Computed values

We ran HSE06 on a Ge(Sb) center in tetragonal ordered AlP0.5Sb0.5 [I-42d, No. 122] (1 out of 10) and found that its calculated largest gap near EF is 1.651 eV and its calculated occupied-unoccupied gap is 0.000 eV.
When a Mg(Tl) center in monoclinic Tl2Hg3Se4 [C2/c, No. 15] (1 out of 8) is calculated with r2SCAN, the calculated largest gap near EF is 0.935 eV and the calculated occupied-unoccupied gap is 0.000 eV. Measurements on undoped Tl2Hg3Se4 (C2/c) find an optical gap of 1.57 eV (at an unstated temperature).
When tetragonal Ga4Al3P7 [I-4m2, No. 119] is calculated with HISS, the calculated largest gap near EF is 2.573 eV and the calculated occupied-unoccupied gap is 2.573 eV.
We ran evGW0@r2SCAN on a neutral O interstitial in CdGa4O7 [C2/c] (24-atom cell) and found that its calculated largest gap near EF is 4.221 eV and its calculated occupied-unoccupied gap is 4.221 eV.